DFT-r2SCAN predicts that cubic ScTiCoZn (space group No. 216) has an average volume per atom of 15.8 Å^3/atom. DFT-r2SCAN gives tetragonal InGaAl2N4 (space group No. 115) an average volume per atom of 11.8 Å^3/atom. DFT-r2SCAN gives Ce3MnC3 (space group Cmcm) an average volume per atom of 16.6 Å^3/atom. DFT-r2SCAN predicts that TaCu3Po4 (space group Pc) has an average volume per atom of 27.3 Å^3/atom. DFT-r2SCAN predicts that GeSi2N4 (space group Fd-3m) has an average volume per atom of 8.8 Å^3/atom. DFT-HSE06 gives CuHgGaGeTe5 (space group C2) an average volume per atom of 30.8 Å^3/atom. r²SCAN+U predicts that monoclinic HgV2O6 (space group No. 12) has an average volume per atom of 12.6 Å^3/atom. As measured, HgV2O6 (Pbca) has a volume of 11.69 Å³/atom (293 K, diffraction). DFT-r2SCAN gives orthorhombic Sr2PdO3 (space group No. 51) (non-spin-polarized) an average volume per atom of 15.1 Å^3/atom. When Sr2PdO3 (Immm) is measured, the volume is 15.05 Å³/atom (diffraction). DFT-r2SCAN predicts that baryte (BaSO4) has an average volume per atom of 14.5 Å^3/atom. When it is measured, the volume is 14.44 Å³/atom (293 K, diffraction). DFT-r2SCAN predicts that tetragonal KBaYWO6 (space group No. 129) has an average volume per atom of 14.5 Å^3/atom. DFT-PBEsol gives Ni3Be4Si2 (space group R3m) an average volume per atom of 9.9 Å^3/atom. DFT-r2SCAN predicts that orthorhombic Sc2Cu3Sb3 (space group No. 44) has an average volume per atom of 21.4 Å^3/atom. r²SCAN0 gives high-temperature BaSiO3 an average volume per atom of 15.9 Å^3/atom. r²SCAN+U+rVV10 predicts that monoclinic Cu(CO)(N2)(BF4) (space group No. 8) has an average volume per atom of 15.8 Å^3/atom. vdW-DF3-opt2 predicts that rhombohedral Cs2Cl (space group No. 166) has an average volume per atom of 60.7 Å^3/atom. DFT-r2SCAN predicts that BaSr2Al2Ge2 (space group Immm) has an average volume per atom of 29.6 Å^3/atom. DFT-r2SCAN gives tetragonal Ce2CdN2Se2 (space group No. 137) an average volume per atom of 20.9 Å^3/atom. DFT-r2SCAN gives Be2SiS4 (space group I-4) an average volume per atom of 16.9 Å^3/atom. r²SCAN+rVV10 predicts that Au2MoO4 (space group C222) has an average volume per atom of 15.5 Å^3/atom. r²SCANh gives hexagonal BeMo3O7 (space group No. 173) an average volume per atom of 10.1 Å^3/atom. rev-vdW-DF2 gives monoclinic B25C6N25 (space group No. 6) an average volume per atom of 8.9 Å^3/atom. DFT-r2SCAN predicts that tetragonal Sr3RuO5 (space group No. 123) has an average volume per atom of 14.7 Å^3/atom. DFT-r2SCAN predicts that monoclinic Cs4Cu2Cd5S8 (space group No. 5) has an average volume per atom of 28.5 Å^3/atom. r²SCAN+rVV10 gives orthorhombic KSi3As3 (space group No. 36) an average volume per atom of 25.5 Å^3/atom. DFT-HSE06 gives tetragonal TiTaRu4AlSi (space group No. 123) an average volume per atom of 13.8 Å^3/atom. DFT-r2SCAN gives triclinic Na2BiSbS4 (space group No. 2) an average volume per atom of 23.9 Å^3/atom. r²SCAN+rVV10 gives CaSO4 (space group P21/c) an average volume per atom of 13.2 Å^3/atom. As measured, CaSO4 (Cmcm) has a volume of 12.71 Å³/atom (diffraction). r²SCAN+rVV10 predicts that Mg8O (space group F-43m) has an average volume per atom of 21.0 Å^3/atom. DFT-r2SCAN gives CaAl2CO2 (space group P-3m1) an average volume per atom of 12.3 Å^3/atom. r²SCAN+rVV10 predicts that trigonal PbAs2O6 (space group No. 162) has an average volume per atom of 12.6 Å^3/atom. DFT-r2SCAN gives rhombohedral In3Ir4Sb3Te6 (space group No. 146) an average volume per atom of 26.2 Å^3/atom. DFT-PBEsol gives LaZn2Ga2 (space group I4/mmm) an average volume per atom of 18.9 Å^3/atom.